First-principles data

At the r2SCAN meta-GGA level, PtGe3Se3Te [P4/mmm] (-2% uniaxial strain along [110]) (remark: doubtful) shows a density of states N(E) averaged over approximately E<sub>F</sub> ± 0.2 eV of 0.221 states/eV per atom.
According to r2SCAN meta-GGA, 2H-Ag (-1% biaxial strain in the (0001) plane) has a density of states N(E) averaged over approximately E<sub>F</sub> ± 0.2 eV of 0.275 states/eV per atom, a mean Fermi velocity ⟨v<sub>F</sub>⟩ of 13.87 10⁵ m/s and an average in-plane stress (tensile positive) of -1.910 GPa.
At the HSE03 level, SnSi<sub>7</sub> [No. 6] (-0.75% biaxial strain in the (100) plane) shows a computed smallest valence-to-conduction band gap at the same k-point of 0.478 eV.
According to DFT (PBE), W<sub>3</sub>N<sub>8</sub> [No. 65] (+1% biaxial strain in the (100) plane, other dimensions held) has a density of states N(E) averaged over approximately E<sub>F</sub> ± 0.4 eV of 0.800 states/eV per atom, a strain energy per atom of 3.855 meV/atom and an average in-plane stress (tensile positive) of 5.263 GPa.
According to DFT (PBEsol), In<sub>2</sub>Al<sub>3</sub>P<sub>2</sub>As<sub>3</sub> [No. 160] (at 4 GPa) has a lowest Γ-point phonon frequency excluding acoustic modes (imaginary reported as negative) of 35.39 1/cm.
According to HSE06@PBE, LiSbO<sub>2</sub> [No. 99] (+0.8% uniaxial strain along [110]) (remark: doubtful: the step to a band edge, which was taken from another method's bands, may not hold here) has a computed smallest valence-to-conduction band gap at the same k-point of 2.033 eV.
According to LAK, Ta2Mo2GeSi7 [P4mm] has a density of states N(E) averaged over approximately E<sub>F</sub> ± 0.4 eV of 0.219 states/eV per atom.
According to rVV10, PbMgSeTe [R3m] has a conduction-band effective mass of 0.30 m0.
At the PET-OMat-S (machine-learned potential) level, ZrNb<sub>4</sub>VN<sub>6</sub> [No. 156] shows a volume of 10.9 Å^3/atom.
At the DFT (PBEsol) level, Cd<sub>3</sub>S<sub>2</sub>Se [No. 156] (+2% uniaxial strain along [0001]) shows a strain averaged over the two transverse directions of -0.615 %.
According to DFT (PBE), Ba4Se3S [Pm-3m] has an enthalpy of formation of -2.08 eV atom⁻¹.
At the DFT (PBE) level, tetragonal HfO<sub>2</sub> shows a volume of 11.3 Å^3/atom. In the lab, HfO2 (P21/c) shows a volume of 11.53 Å³/atom (diffraction).